Computed values

According to PBEsol, Mo5Ti2Ta in I4/mmm (remark: without LO-TO splitting) has a highest optical phonon frequency at Γ of 283 cm^-1. According to Vashishta (force field), zinc-blende indium phosphide (+1.8% shear strain between [001] and [110]) has a strain energy per atom of 0.947 meV/atom and a shear stress of 0.667 GPa. According to HSE06, Sc4S in R-3m (at 2 GPa) has an average volume per atom of 22 A^3/atom. At the PET-OMat-S (machine-learned potential) level, Ga3In4P3As4 in R3m (-3% uniaxial strain along [0001]) (remark: without LO-TO splitting) shows a highest optical phonon frequency at Γ of 351 cm^-1. In experiments on BiTeI (P3m1), the formation enthalpy is -82.58 kJ/mol (298 K, EMF data of Aliev and Babanly 2008). At the rVV10 level, bismuth telluroiodide (BiTeI) in C2/m shows a heat of formation of -0.5 eV per atom. According to PBEsol, Mo3TiS5Se3 in P3m1 has a density of states within about 0.4 eV of the Fermi energy of 0.511 states/eV per atom. At the r2SCAN level, ordered Zn0.5Cd0.5Se in Cm (at 1 GPa) shows a lowest optical-branch frequency at the BZ center (negative for an imaginary mode) of 35.40 cm^-1, a mean clamped-ion dielectric constant of 6.505 and a static refractive index n(0) averaged over directions of 2.550. According to r2SCAN+rVV10+SOC, CsFrAt2 in P4/mmm (+1.6% biaxial strain in the (001) plane) has an average volume per atom of 52 A^3/atom. At the PBEsol level, ordered Zn2Al0.5Ga1.5O5 in Fmm2 shows a hole effective mass (harmonic mean over directions) of 2.922 m₀. According to mBEEF, ordered WVSi1.5Ge0.5 in Pm (on the lattice of W2Ti2Si3Ge) has a calculated bandgap of 0.0 eV. According to r2SCAN, YAgGa in P63/mmc has a c-axis resistivity–mean free path product of 7.678 10⁻¹⁶ Ω m². At the MS-B86bl level, Hf2Al in I4/mcm shows an average volume per atom of 20 A^3/atom. At the PBEsol level, Sn2ScLa2 in Immm shows an intrinsic resistivity at 300 K of 56 uOhm cm. According to LDA, aluminum vanadate (AlVO4) in F-43m has a lowest optical-branch frequency at the BZ center (negative for an imaginary mode) of 25.45 cm^-1. At the r2SCAN level, CdBeSe2 in I-42d shows a calculated density of 5.218 g/cm3, a mean nearest-neighbor separation of 2.353 angstrom, an a of 5.735 angstrom, a cell parameter along the c axis of 10.81 angstrom and an average Cd-site bond length (4 nearest neighbors) of 2.650 angstrom. At the PBEsol+D3 level, CuLa2LiO2S2 in P-4m2 shows a heat of formation of -2.5 eV per atom. At the LDA level, Zn2AgPd in Fm-3m shows a calculated bandgap of 0.0 eV. According to PET-MAD-S 1.6 (machine-learned potential), Sn2CGe in P3m1 (remark: without LO-TO splitting) has a highest optical phonon frequency at Γ of 586 cm^-1. According to N12, PbTe2 in I4/mcm has a lowest optical-branch frequency at the BZ center (negative for an imaginary mode) of -35.52 cm^-1. According to PET-OMat-S (machine-learned potential), IrDySi3 in I4mm (+1% uniaxial strain along [100]) has an average volume per atom of 17 A^3/atom. At the HSE06 level, WCrV in I4mm shows a Debye temperature from elastic wave velocities of 446.1 K. At the SCAN+rVV10 level, PdZrGe in P-6m2 shows a density of states within about 0.2 eV of the Fermi energy of 0.376 states/eV per atom and a Fermi-surface average of v_F of 5.340 10⁵ m/s. According to AM05, SrZrF6 in Fm-3m (remark: doubtful) has a hole effective mass (harmonic mean over directions) of 6.103 m₀. According to r2SCAN, ordered Sn0.25Si0.75 in P3m1 (-2% uniaxial strain along [0001]) has a lowest optical-branch frequency at the BZ center (negative for an imaginary mode) of 67.02 cm^-1, a mean phonon thermal conductivity κ_ph at a temperature of 300 K of 56.33 W m-1 K-1, a lattice thermal conductivity perpendicular to the c axis at 300 K of 66.67 W m-1 K-1, a κ_L along the c axis at 300 K of 35.66 W m-1 K-1 and a lattice thermal conductivity (κ_xx + κ_yy + κ_zz)/3 at 300 K with one isotope per element of 64.83 W m-1 K-1. According to PET-OMAD-S (machine-learned potential), SnCdNaRbS4 in I-4 has an average volume per atom of 27 A^3/atom. At the r2SCAN level, Hg4MgSe4Te in Imm2 shows a lowest optical-branch frequency at the BZ center (negative for an imaginary mode) of 13.05 cm^-1. At the PBEsol level, Al3CuSc2 in R-3m shows a product of resistivity and electron mean free path in the ab plane of 11.82 10⁻¹⁶ Ω m², a c-axis resistivity–mean free path product of 9.379 10⁻¹⁶ Ω m², a Hill-averaged Poisson ratio of 0.220, a polycrystalline longitudinal elastic wave velocity v_l of 7.019 km/s, a transverse sound velocity v_t of the polycrystalline aggregate of 4.206 km/s and a Debye temperature from elastic wave velocities of 541.0 K. According to RPA@PBEsol, Hf2CO in P4/mmm (remark: doubtful: it includes the strain energy of another functional's geometry) has a heat of formation of -1.7 eV per atom. According to PBEsol, BiNi2 in Fd-3m (remark: without LO-TO splitting) has a highest optical phonon frequency at Γ of 264 cm^-1. At the r2SCAN level, HgTe in F-43m (+1.5% biaxial strain in the (110) plane) shows a strain energy per atom of 3.101 meV/atom and a half-trace of the in-plane stress tensor (compression negative) of 0.951 GPa. According to r2SCAN, ordered PbSnSeTe0.5S0.5 in Cm (remark: doubtful) has a conduction-band effective mass of 0.14 m₀. According to HSE06, Ga2S2Te in Cc (+3% uniaxial strain along [100]) has a calculated E_g^dir of 2.674 eV, a strain energy per atom of 3.100 meV/atom and an axial stress under uniaxial loading (tensile positive) of 1.199 GPa.